Calculated properties

[DFT (PBE)] Ta4WTiC6 (space group C2/m), +1.2% biaxial strain in the (100) plane: volume = 11.1 Å³ per atom
[DFT (PBE)] Pb3Ge13 (space group P3m1), at 2 GPa: volume = 26.2 Å³ per atom
[r²SCAN+D3(BJ)] Bi₂Se (space group P3̄m1, trigonal), biaxial ε∥ = +1%, (0001) plane: volume = 31.2 Å³ per atom
[PET-OMat-S (machine-learned potential)] palladosilicide (Pd₂Si): volume = 14.4 Å³ per atom [experiment: volume 13.94 Å³/atom (diffraction)]
[DFT (PBEsol)] MgTiInC (space group P-6m2): volume = 16.0 Å³ per atom
[PBE+U] BaSrCoNiO₅ (space group Pmmm, orthorhombic), under an applied pressure of 4 GPa: volume = 12.6 Å³ per atom
[PET-OMAD-S (machine-learned potential)] 10H-SiC (space group P3m1, trigonal): volume = 10.3 Å³ per atom [experiment: volume 10.34 Å³/atom (diffraction)]
[PET-OMat-S (machine-learned potential)] y-Y₂Si₂O₇, uniaxial [100] strain of +1%: volume = 13.3 Å³ per atom [experiment: unstrained Y2Si2O7 (P21/m): volume 12.79 Å³/atom (diffraction)]
[DFT (PBEsol)] BiGaO₃ (space group Pm3̄m, cubic): volume = 11.4 Å³ per atom
[PET-OMat-S+D3(BJ) (machine-learned potential)] wurtzite ZnTe (space group P63mc): volume = 28.2 Å³ per atom [experiment: volume 27.59 Å³/atom (diffraction)]
[DFT-LDA] cubic CsO₄Cl, uniaxial [110] strain of +0.5%: volume = 18.5 Å³ per atom [experiment: unstrained CsO4Cl (F-43m): volume 21.01 Å³/atom (diffraction)]
[rev-vdW-DF2] TaWSe₄ (space group P3̄m1, trigonal): volume = 21.3 Å³ per atom
[AM05] YLuO3 (space group P3m1), +1.6% uniaxial strain along [0001]: volume = 12.8 Å³ per atom
[MACE-MPA-0 (machine-learned potential)] In3Ga3N4Sb2 (space group Cm), -3% biaxial strain in the (100) plane: volume = 18.2 Å³ per atom
[DFT-LDA] Li₂IrIn (space group F4̄3m, cubic), under an applied pressure of 5 GPa: volume = 14.1 Å³ per atom [experiment: Li2IrIn (Fm-3m) at ambient pressure: volume 17.01 Å³/atom (diffraction)]
[r2SCAN meta-GGA] InScO₃ (space group R3m, rhombohedral): volume = 12.9 Å³ per atom